DFT results

DFT-PBEsol predicts that Al4N2PSb (Pm) (+1.5% [001] uniaxial strain) has a N(E) within ~0.2 eV of EF of 0.128 states/eV per atom, an E(ε) − E(0) of 1.337 meV/atom and a σ (uniaxial, tension positive) of 1.701 GPa.
DFT-PBEsol predicts that AuCa2Pd (Fm-3m) (+1% (110) biaxial strain, out-of-plane dimension fixed) has a N(E) within ~0.2 eV of EF of 0.465 states/eV per atom, a mean carrier speed at the Fermi energy of 6.872 10⁵ m/s, an E(ε) − E(0) of 1.837 meV/atom and an average in-plane stress (tensile positive) of 1.286 GPa.
DFT-PBEsol predicts that Al3As4Ga (P3m1) (remark: without LO-TO splitting) has a highest Γ-point phonon frequency of 374 cm-1.
DFT-r2SCAN predicts that GeO8Sn3 (P-4m2) (under biaxial strain of +2% in the (110) plane) has a lattice strain Δd/d0 of the (110) planes of -2.236 %.
DFT-PBEsol gives EuGe2-type BaSi2 a volume per atom of 24 Å³ per atom. Experimentally, it has a volume of 25.20 Å³/atom (diffraction).
DFT-PBEsol gives HfTiMoNi (P4mm) a N(E) within ~0.2 eV of EF of 0.873 states/eV per atom, a shear modulus (VRH average) of 57.74 GPa, a Hill Young's modulus EH of 155.6 GPa, a C11 of 258.8 GPa, a C12 of 143.7 GPa and a C13 of 112.3 GPa.
DFT-r2SCAN predicts that BeCd3SeTe3 (Pmm2) has a static dielectric constant ε0 of 12.
LC-ωPBE gives BGaP2 (P-4m2) (at 2 GPa) a calculated band gap of 5.5 eV.
DFT-r2SCAN gives Ru2Al3 (I4/mmm) (-3% biaxial strain in the (110) plane) a volume per atom of 13 Å³ per atom.
r2SCAN+SOC predicts that hexagonal NTa2 (P-31m) has a N(E) within ~0.4 eV of EF of 0.344 states/eV per atom.
r2SCAN+D3(BJ)-ATM gives CaIn4La (Imm2) (uniaxial [100] strain of -3%, laterally clamped) a N(E) within ~0.2 eV of EF of 0.489 states/eV per atom, an E(ε) − E(0) of 8.301 meV/atom and a σ (uniaxial, tension positive) of -3.316 GPa.
DFT-HSE06 gives MgSe2Te3Zn4 (I-4m2) a calculated band gap of 2.1 eV.
B3LYP gives MgSSeZn (P1) (under biaxial strain of -1.2% in the (001) plane) a calculated band gap of 3.3 eV.
DFT-PBEsol predicts that D022 MoNi3 (I4/mmm) has a lowest zone-center optical phonon frequency (negative if imaginary) of 197.5 cm-1, a phonon-limited basal-plane resistivity at room temperature of 13.98 μΩ·cm, a ρc (phonon-limited, 300 K) of 56.72 μΩ·cm, an electron-phonon mass enhancement parameter λ of 0.366 and an electronic MFP λe (T = 300 K) of 5.248 nm.
DFT-HSE06 predicts that CuSnTi2 (P4/mmm) (remark: without LO-TO splitting) has a highest Γ-point phonon frequency of 300 cm-1.
DFT-PBEsol gives GeMn2 (P63/mmc) (under biaxial strain of +1% in the (0001) plane) (remark: without LO-TO splitting) a highest Γ-point phonon frequency of 290 cm-1.